Calculated properties

compound & symmetry & case & lab value & method & result \\
\hline
Cu2S & Pn-3m & - & Cu2S (γ (chalcocite), P21/c): smallest direct gap 1.7 eV (film, 300 K, transmission and reflection) & PBEsol & theoretical lowest direct band-gap energy E$_{dir}$ 1.338 eV \\
GeSi$_{2}$ & P-3m1, no. 164 & P = 1 GPa & - & B3PW91 & theoretical lowest direct band-gap energy E$_{dir}$ 2.422 eV \\
wurtzite zinc selenide & - & - & band gap 2.8 eV (wurtzite, 0 K, direct) & DD-RSH-CAM & theoretical lowest direct band-gap energy E$_{dir}$ 2.896 eV \\
Sn$_{3}$HfO$_{8}$ & Pmmm, no. 47 & - & - & HSE06 & theoretical lowest direct band-gap energy E$_{dir}$ 3.409 eV \\
Rb2SO2F4 & I4/mmm & - & - & HSE06 & theoretical lowest direct band-gap energy E$_{dir}$ 6.464 eV; Hill-averaged shear modulus G$_{H}$ 8.43 GPa; Hill-averaged Young's modulus 22.07 GPa; polycrystalline Poisson's ratio ν (Hill average) 0.309; polycrystalline longitudinal elastic wave velocity v$_{l}$ 3.032 km/s; aggregate shear-wave velocity V$_{S}$ 1.593 km/s \\
SiP (silicon phosphide) & R-3m, no. 166 & P = 1.5 GPa & SiP (Cmc21) at ambient pressure: band gap 1.71 eV & LAK & theoretical lowest direct band-gap energy E$_{dir}$ 2.474 eV \\
ordered In$_{0.5}$Ga$_{0.25}$Al$_{0.25}$P & Cm, no. 8 & (100) biaxial strain, ε = -2.4% & - & GW (G0W0 from HSE06) & theoretical lowest direct band-gap energy E$_{dir}$ 2.155 eV \\
CsRbAl2S4 & C2 & -1% uniaxial strain along [010] & - & vdW-DF3-opt1 & theoretical lowest direct band-gap energy E$_{dir}$ 3.209 eV \\